Computed values

Q: What does PBEsol give for InAl3P2As2 [R3m] (+2% biaxial strain in the (0001) plane)?
A: The ΔE vs. the undeformed cell is 8.735 meV atom⁻¹ and the average of the two in-plane principal stresses (tension taken as positive) is 2.984 GPa.

Experimentally, unstrained Fe3Ge (P63/mmc) has a volume of 12.21 Å³/atom (diffraction).
Task: estimate the HSE06 result for L12 Fe₃Ge (-0.8% isotropic strain within the (001) plane).
Answer: volume 13 Å3/atom

Task: estimate the r2SCAN result for In3BP4 [P-4m2] (remark: without LO-TO splitting).
Answer: highest phonon wavenumber at q = 0 (without LO–TO splitting) 597 cm^-1

Q: What does rVV10 give for TeSe₃O₈ [Ama2, No. 40] (under uniaxial strain of -1% in the [010] direction)?
A: The ΔE vs. the undeformed cell is 0.130 meV atom⁻¹ and the uniaxial stress σ (positive in tension) is -0.273 GPa.

Q: What does PBEsol give for Y₂CoGe [Amm2, No. 38]?
A: The bulk modulus K is 86 GPa.

Q: What does HSE06+D3(BJ) give for Pt₃Se₄Te₂ [P3m1, No. 156] (at 1 GPa)?
A: The DOS near E_F (about ±0.2 eV) is 0.238 states/eV per atom.

Task: estimate the HSE06 result for LaScRhSi2 [I-4m2] (remark: doubtful: it includes the strain energy of another functional's geometry).
Answer: heat of formation -1.0 eV per atom

Q: What does HSE06 give for tetrarooseveltite (bismuth(III) arsenate) (-1% isotropic strain within the (110) plane)?
A: The calculated smallest direct gap is 4.511 eV.

Task: estimate the r2SCAN result for YScCSe [P6̄m2, No. 187].
Answer: heat of formation -1.4 eV per atom

Task: estimate the SevenNet-0 (machine-learned potential) result for NbVPt₃Zn [I4/mmm, No. 139].
Answer: bulk modulus K 203 GPa

Task: estimate the r2SCAN+D3(BJ)-ATM result for Sc6O [P-31m].
Answer: DOS near E_F (about ±0.2 eV) 1.419 states/eV per atom

Q: What does rVV10 give for ZrSn₂S₃Se₃ [P3m1, No. 156] (with the lattice vectors of ZrPt₂S₃Se₃) (remark: without LO-TO splitting)?
A: The highest phonon wavenumber at q = 0 (without LO–TO splitting) is 336 cm^-1.